* ordered In0.4Ga0.6N [R3m]: PBEsol calculated bandgap energy 0.18 eV [lab value: In0.4Ga0.6N (alloy, P63mc): band gap 2.05 eV (film, optical transmission)]
* Sn3P4 [P63/m]: r²SCAN ΔEf 0.24 eV/atom
* vacancy-ordered double perovskite Cs2SnCl6: HSE06 calculated direct band gap 3.978 eV [lab value: band gap 3.9 eV (vacancy-ordered double perovskite)]
* IrNiO4 [Cmmm]: PBE+U volume 10.8 Å³ per atom
* MgS [P63mc], -0.5% uniaxial strain along [1-100]: HSE06@PBE calculated bandgap energy 4.39 eV
* SnWO5 [I4mm]: MACE-MPA-0 (machine-learned potential) (remark: without LO-TO splitting) highest optical phonon frequency at Γ 929 cm^-1
* ordered Zr0.5Ti0.5Pb [Pmma], +1% uniaxial strain along [100]: PBE (remark: doubtful) energy relative to the unstrained structure 0.475 meV per atom, uniaxial normal stress (compression negative) 0.619 GPa
* ordered Si0.5Sn0.5 [Fm-3m], +1.5% biaxial strain in the (001) plane, other dimensions held: GFN1-xTB (tight binding) (remark: without LO-TO splitting) highest optical phonon frequency at Γ 317 cm^-1
* ordered Zr0.5Ti0.5Si0.75Ge0.25 [Pm], +1.2% biaxial strain in the (100) plane: PBE first-shell Si bond distance (max.) 2.983 angstrom, lattice strain perpendicular to the (100) planes -0.899 %
* CaSn2Pb [P4/mmm]: PET-OMat-S (machine-learned potential) Hill-averaged shear modulus GH 19.02 GPa, Young's modulus (Voigt–Reuss–Hill average) 49.59 GPa, C11 62.20 GPa, C12 29.23 GPa, C13 32.76 GPa, C33 64.68 GPa
* TiPtSi2 [Pmmm]: revPBE calculated bandgap energy 0.00 eV
* ordered Mg0.6Zn0.4O [R-3m]: r2SCAN+D3(BJ) calculated direct band gap 3.751 eV